Calculated properties

La2BePdO6 in R-3, No. 148 by DD-r2SCANH with spin-orbit coupling => offset of the lowest direct gap above the band gap computed with DD-r²SCANH 0.00 eV
rubidium tetrafluorobromate in I4/mcm, No. 140 by r2SCAN+rVV10 => mass density 3.53 g cm⁻³, decomposition energy ΔE_d (compound minus competing phases) -61 meV/atom, atomisation energy per atom 2.75 eV/atom
MgPdPtO4 in Imma, No. 74, temperature: 300 by Boltzmann equation in PET-MAD, on a structure that the potential relaxed and DFT didn't => mean phonon thermal conductivity κ_ph at room temperature from the Peierls-Boltzmann equation with a learned interatomic potential 19.43 W/(m K), κ_L along the highest-κ_L direction (BTE, MLIP, 300 K) 23.78 W/(m K), lattice thermal conductivity along the least conductive direction at room temperature (BTE, machine-learned potential) 12.03 W/(m K), max/min LTC anisotropy at room temperature (MLIP-BTE) 1.98, Tr(κ_L)/3 of the isotope-pure crystal at room temperature from the phonon Boltzmann equation with an ML interatomic potential 19.95 W/(m K), mean frequency-normalised phonon linewidth at room temperature from MLIP-based Boltzmann transport 1.1 %
ThZnGa in P-6m2 by r2SCAN => formation energy per atom -0.5 eV/atom
boron oxide in P42/mnm, No. 136 by r2SCAN => mass density 2.76 g cm⁻³, atomisation energy per atom 6.64 eV/atom [experiment: B2O3 (amorphous): density = 1.844 g/cm³ (291 to 298 K); B2O3 (phase not stated): cohesive energy = 3145.7 kJ/mol (298 K, standard enthalpy of atomisation)]
La2C2S in C2/m, No. 12 by PBEsol with the coupling to phonons => Sommerfeld constant γ 8.61 mJ/(mol K²)
Hg3GeF6 in R-3, No. 148 by HSE06 => calculated minimum direct band gap 3.36 eV
YBr3Cl6 in R-3, No. 148 by r2SCAN+rVV10 => principal component of the electric field gradient at the bromine nucleus 129.16 10²¹ V/m², Br quadrupolar asymmetry parameter η_Q 0.03, nuclear quadrupole resonance frequency of ⁷⁹Br 482.1 MHz, ⁷⁹Br NQCC 964.1 MHz
Sr7Tl6Br2 in I4/mmm, No. 139 by r2SCAN+rVV10 => spin polarization of the current (negative for minority spin) 0.0 %, RMS Fermi velocity v_F,rms 7.72 10⁵ m/s, smallest unscreened plasma frequency for any polarisation direction 0.46 eV, ρλ product 23.3 10⁻¹⁶ Ω m², best-axis resistivity scaling figure of merit ρ_0 × λ 15.7 10⁻¹⁶ Ω m², highest ρλ among the transport axes 661.1 10⁻¹⁶ Ω m²
lithium sulfide in Fm-3m, No. 225 by LDA => formation energy per atom -1.4 eV/atom [experiment: formation enthalpy = -1.52 eV/atom (298 K, thermochemical tables)]
TaNb3 in Fm-3m by PBEsol => logarithmic average phonon frequency ω_log 13.5 meV, λ_L (clean limit) 32 nm, clean-limit coherence length 29 nm, Fermi-surface variation of the superconducting energy gap Δ 21 %, product λ⟨ω²⟩ of EPC constant and mean square phonon frequency 311 meV²
Al2UO6 in C2/m by r2SCAN => formation energy per atom -3.2 eV/atom
beta-mercuric chromate by r2SCAN+rVV10 => mass density 6.02 g cm⁻³, decomposition energy ΔE_d (compound minus competing phases) 11 meV/atom, atomisation energy per atom 3.99 eV/atom [experiment: HgCrO4 (monoclinic): density = 6.06 g/cm³ (298 K)]
CsRb(BH4)2 in R-3m by r2SCAN => phonon frequency ω of the strongest Raman-active mode with 1500 < ω < 3000 cm⁻¹ 2333 cm-1, Raman scattering efficiency of the strongest peak in the 1500–3000 cm⁻¹ range 164.6 10⁻⁹ per cm and steradian, combined scattering efficiency of all Raman peaks from 1500 to 3000 cm⁻¹ (longitudinal optical phonons omitted) 253.1 10⁻⁹ per cm and steradian, Raman area ratio A_peak/A_total (strongest peak within 1500–3000 cm⁻¹ over full spectrum) 55 %
InAlTeO6 in P312 by r2SCAN => high-frequency dielectric constant ε_∞ (r2SCAN) 3.71
ZrPO3N in Ima2, No. 46 by HSE06 => calculated E_gap 4.9 eV
CuAu-ordered copper indium sulfide in P-4m2, No. 115 by r2SCAN, quasi-harmonic to first order => α_V/3 at room temperature (r2SCAN) 9.3 ppm/K, r²SCAN mean coefficient of linear thermal expansion (CLTE) between 300 and 1000 K 10.1 ppm/K, r2SCAN-calculated mean Grüneisen constant at room temperature 1.13, thermal pressure coefficient αK_T at room temperature calculated with r²SCAN 2.02 MPa/K, r2SCAN a-axis CTE at room temperature 9.6 ppm/K, linear thermal expansion coefficient along the b axis at room temperature (r2SCAN) 9.6 ppm/K
B4P4N4Se3 in P3, No. 143 by r2SCAN => calculated Kane parameter E_p for the transition across the lowest direct bandgap 0.21 eV
Nb3Be2 in P4/mbm, No. 127 by r2SCAN => magnetic moment 0.0 Bohr magnetons per atom
ThNi2H2 in P6/mmm, No. 191 by r2SCAN => r2SCAN electron-phonon resistivity at room temperature in the lowest-resistivity direction 12.54 uOhm cm
demicheleite-(Br) (bismuth sulfobromide) in Pnma, No. 62 by vdW-DF-cx => calculated minimum direct band gap 1.92 eV [experiment: BiSBr (Pnma): smallest direct gap = 2.03 eV (film, photothermal deflection spectroscopy)]
Ti4Mo3Zn in P4/mmm, No. 123 by r2SCAN => average volume per atom 16 Å3/atom
rhodium(III) bromide in C2/m, No. 12 by DD-r2SCANH with spin-orbit coupling => calculated E_gap 2.7 eV
GeClF in P212121 by r2SCAN+rVV10 => magnetic moment 0.0 Bohr magnetons per atom